First-principles data

LiSbTe<sub>2</sub> [No. 164], -3% [0001] uniaxial strain by GGA-PBEsol → cell volume per atom 27.0 Å³/atom
Nb<sub>2</sub>SrBaO<sub>6</sub> [No. 123] by MACE-MPA-0 (machine-learned potential) → Voigt–Reuss–Hill shear modulus 72.53 GPa, Hill-averaged Young's modulus 189.4 GPa, C11 310.0 GPa, C12 90.99 GPa, C13 88.87 GPa, C33 307.8 GPa
TiMg<sub>2</sub>SiO<sub>6</sub> [No. 146] by r²SCAN+rVV10 → cell volume per atom 9.4 Å³/atom
AlMo<sub>6</sub>Ti [No. 200], +3% [111] uniaxial strain by GGA-PBE → a 5.021 angstrom, ρ 8.541 g/cm^3, mean NN distance 2.575 angstrom, shortest Al–neighbor distance in the first coordination shell 2.781 angstrom, largest Al–ligand distance in the first coordination shell 2.834 angstrom, mean ε<sub>trans</sub> -1.007 %
tin carbide (SnC) [No. 156] by GGA-PBEsol → computed E<sub>gap</sub> 1.30 eV
Co<sub>2</sub>FeSi [No. 225], +1% (001) biaxial strain by GGA-PBEsol → net spin moment 1.32 μ_B/atom [expt.: unstrained Co2FeSi (L2_1 Heusler, Fm-3m): saturation moment per atom 1.492 μB (5 K, SQUID magnetometry)]
Pb<sub>2</sub>Rh [No. 140] by GGA-PBEsol → computed E<sub>gap</sub> 0.00 eV [expt.: band gap 0 eV (C16, a metal, no gap)]
ReMoW<sub>2</sub>S<sub>8</sub> [No. 156], -2.4% (0001) biaxial strain by PBE+D3(BJ) → a 3.073 angstrom, c 24.39 angstrom, ρ 7.547 g/cm^3, mean NN distance 2.394 angstrom, shortest Mo–neighbor distance in the first coordination shell 2.385 angstrom, largest Mo–ligand distance in the first coordination shell 2.386 angstrom
GeBiSbS4 [I-4m2] by GGA-PBE → heat of formation -0.15 eV atom⁻¹
SnHfO<sub>4</sub> [No. 166], pressurized to 5 GPa by GGA-PBEsol → computed E<sub>gap</sub> 2.50 eV
Nb<sub>2</sub>Ta<sub>2</sub>AsN<sub>3</sub> [No. 5] by PET-OMAD-S (machine-learned potential) → Voigt–Reuss–Hill shear modulus 132.1 GPa, Hill-averaged Young's modulus 336.0 GPa
cubic perovskite CaSnO3 [Pm-3m] by HSE06@PBE → computed lowest direct band-gap energy E<sub>dir</sub> 4.977 eV
Al<sub>5</sub>In<sub>3</sub>Sb<sub>8</sub> [No. 156] by HSE06@PBE → computed E<sub>gap</sub> 0.88 eV
GaIr<sub>2</sub>Sb [No. 187] by GGA-PBE → heat of formation -0.22 eV atom⁻¹
MnTe<sub>2</sub>O<sub>6</sub> [No. 14] by r²SCAN → net spin moment 0.33 μ_B/atom
PbSi5N8 [R-3m], on the lattice of GeSi5N8 by GFN1-xTB (tight binding) → computed lowest direct band-gap energy E<sub>dir</sub> 2.364 eV
MoNbN<sub>2</sub> [No. 8], -1% (001) biaxial strain by PET-MAD-S 1.6 (machine-learned potential) → cell volume per atom 10.3 Å³/atom
AuSb2 [Fm-3m] by GGA-PBE → mean carrier speed at the Fermi energy 11.11 10⁵ m/s, C11 86.32 GPa, C12 64.48 GPa, C44 -3.23 GPa
α-tungsten diphosphide, -2.25% [100] uniaxial strain by GGA-PBEsol → a 8.271 angstrom, unit cell dimension b 3.158 angstrom, c 7.470 angstrom, ρ 9.537 g/cm^3, mean NN distance 2.362 angstrom, shortest P–neighbor distance in the first coordination shell 2.162 angstrom [expt.: WP2 (alpha, monoclinic OsGe2-type, C2/m): a = 8.49, b = 3.162, c = 7.456 Å (single crystal, single-crystal X-ray diffraction, on the paper's own axes); unstrained WP2 (α, C2/m): density 9.3 g/cm³]
AlCo<sub>4</sub>Ta [No. 164], non-spin-polarized by GGA-PBE → a 4.715 angstrom, c 7.603 angstrom, ρ 10.07 g/cm^3, mean NN distance 2.438 angstrom
Fe<sub>8</sub>Mn<sub>8</sub>Hf<sub>6</sub>Si<sub>7</sub> [No. 160] by GGA-PBE → heat of formation -0.53 eV atom⁻¹
tin monoxide (SnO), ultrathin sheet, uniaxial strain of +2.4% in the sheet plane, transverse to the shortest primitive vector by RPBE → computed lowest direct band-gap energy E<sub>dir</sub> 2.919 eV
In2GaPSb2 [P3m1] by HSE06 → computed E<sub>gap</sub> 0.00 eV
Mo2Nb2Se3Te5, sheet by r²SCAN → computed E<sub>gap</sub> 0.00 eV